First-principles data

We ran DFT-HSE06 on Cr2Te2BrI (space group #25) (magnetic ordering: ferromagnetic) and found that its net magnetization is 1.02 μB per atom. When Sr2TeSe (space group #123) is calculated with DFT-PBEsol, the cell volume per atom is 29.7 Å³ per atom. When C22H14N2O2S (space group #15) (-0.8% (100) biaxial strain) is calculated with r²SCAN+D3(BJ), the cell volume per atom is 10.1 Å³ per atom. Experiment gives unstrained C22H14N2O2S (C2/c) a volume of 10.67 Å³/atom (293 K, diffraction). We ran PET-OMAD-S (machine-learned potential) on a sheet of InGa2TeSe2 (+3% uniaxial strain in its plane, at right angles to a shortest lattice vector) and found that its energy relative to the unstrained structure is 4.758 meV atom⁻¹ and its σ2D (uniaxial, tensile positive) is 1.485 N/m. When FeLaSi2 (space group #63) is calculated with PBEsol+DMFT, the max. long-lived d moment (PM state) is 0.321 Bohr magnetons, the largest instantaneous d-electron local moment is 1.718 Bohr magnetons and the quasi-particle mass in units of the bare band mass is 1.311. We ran GFN1-xTB (tight binding) on Nb2WS4Se2 (space group #156) (+1.5% (0001) biaxial strain) (remark: doubtful: it relaxed to a cell whose proportions differ from the given one's by over 8%) and found that its cell volume per atom is 17.9 Å³ per atom. When In4Au9 (space group #215) is calculated with PET-OMat-S (machine-learned potential), the cell volume per atom is 19.5 Å³ per atom. Experiment gives it a volume of 18.34 Å³/atom (diffraction). We ran WC on PdCr2Te6 (space group #162) (at 8 GPa) and found that its density of states within about 0.2 eV of the Fermi energy is 0.404 states/eV per atom, its degree of spin polarisation around EF is 34.87 %, its maximum atom-resolved spin moment is 2.329 Bohr magnetons, its E_MCA (positive: easy axis, negative: easy plane) is -0.169 meV atom⁻¹, its magnetocrystalline anisotropy constant K (K > 0 for an easy axis) is -1.248 MJ/m³ and its orbital moment m_orb of the most strongly magnetic element is 0.001 Bohr magnetons. We ran DFT-HSE06 on CoCuAl4 (space group C2/m) and found that its density of states within about 0.2 eV of the Fermi energy is 0.211 states/eV per atom. When Ga2Sc6N (space group #225) is calculated with revTPSS, the density of states within about 0.2 eV of the Fermi energy is 0.888 states/eV per atom. When Fe4USi4 (space group #87) (+1.2% (001) biaxial strain) is calculated with DFT-HSE06 (remark: not the ground state), the calculated energy band gap is 0.00 eV. When AlMo4Ti5 (space group #123) is calculated with r²SCAN-L, the reflectivity at 589 nm is 53.91 %, the n(589 nm) is 3.418, the k at 589 nm is 3.185, the n(193 nm) is 0.924 and the k at 193 nm is 2.451. When Al5Ni2IrCo2 (space group #38) is calculated with DFT-PBEsol, the density of states within about 0.2 eV of the Fermi energy is 0.522 states/eV per atom. When Co2RuMgC (space group #123) (-3% (001) biaxial strain) is calculated with DFT (LDA), the density of states within about 0.2 eV of the Fermi energy is 0.847 states/eV per atom, the maximum atom-resolved spin moment is 0.000 Bohr magnetons, the energy relative to the unstrained structure is 36.26 meV atom⁻¹ and the mean in-plane stress σ∥ (positive = tensile) is -19.15 GPa. We ran DFT-r2SCAN on Ta7Mo (space group Pmmm) and found that its unit cell dimension a is 3.279 Å, its b is 4.665 Å, its lattice parameter c is 9.284 Å, its density is 15.93 g cm⁻³ and its mean nearest-neighbour distance is 2.802 Å. We ran DFT-r2SCAN on HoBi2O4I (space group P4/mmm) and found that its net magnetization is 0.50 μB per atom.